First-principles data

We ran r2SCAN+rVV10 on diindium trisulfide (In2S3) (Ia-3) (remark: without LO-TO splitting) and found that its ω_max(Γ) is 344 cm^-1. Measurements on In2S3 (beta, I41/amd) find a highest zone-centre phonon of 368 cm⁻¹ (300 K, Raman).

We ran hybrid DFT (HSE06) on lithium metaplumbate (Li2PbO3) (C2/c) and found that its calculated band-gap energy is 2.40 eV.

When potassium copper selenide (K3Cu4Se4) (P-6m2) is calculated with r2SCAN+rVV10, the optical transmission window width above the lowest-energy plasmon is 1.38 eV, the width of the energy window where the principal components of Re ε differ in sign is 0.98 eV, the chroma is 13, the lightness L* is 39, the CIELAB a* is -3 and the colour coordinate b* is -13.

When K3H (P-3m1) is calculated with DFT (r2SCAN), the lowest principal resistivity ρ_min at 300 K (phonon scattering only) is 5.21 micro-ohm cm, the ratio of the largest to the smallest principal resistivity is 466.81, the phonon-limited resistivity at 77 K from the Ziman formula (r2SCAN) is 1.26 micro-ohm cm, the temperature coefficient of the phonon-limited resistivity at 300 K in r2SCAN is 0.41 % per K, the electron transport lifetime τtr at 300 K (Drude model, r2SCAN) is 70.0 fs and the unscreened plasma frequency ωp from the r²SCAN functional is 2.99 eV.

We ran DD-r2SCANH with spin-orbit coupling on Rb3(NO2)Br2 (P1) and found that its bandgap difference (lowest direct − fundamental, DD-r2SCANH) is 0.17 eV.

We ran r2SCAN+rVV10 on Sb2Se2S (R-3m) and found that its formation enthalpy is -0.28 eV/atom.

We ran DFT (r2SCAN) on CaAsN (Pnma) and found that its formation enthalpy is -0.63 eV/atom.

When Cs2SnICl3 (Cmc21) is calculated with r2SCAN+rVV10, the magnetization M is 0.00 Bohr magnetons per atom.

We ran r2SCAN+rVV10 on KIBr2Cl2 (Fmmm) and found that its magnetization M is 0.00 Bohr magnetons per atom.

When CsAcGeSe4 (P21) is calculated with DFT (r2SCAN), the potential well depth ΔE of the polar state is 2.8 meV/atom.

We ran hybrid DFT (HSE06) on Sr2H2(BH4)I (Pmm2) and found that its calculated band-gap energy is 4.53 eV.

When cesium monoantimonide (CsSb) (I4/mmm) is calculated with r2SCAN+rVV10, the volume per atom is 41.9 Å³ per atom. Experiment gives CsSb (P212121) a volume of 46.16 Å³/atom (diffraction).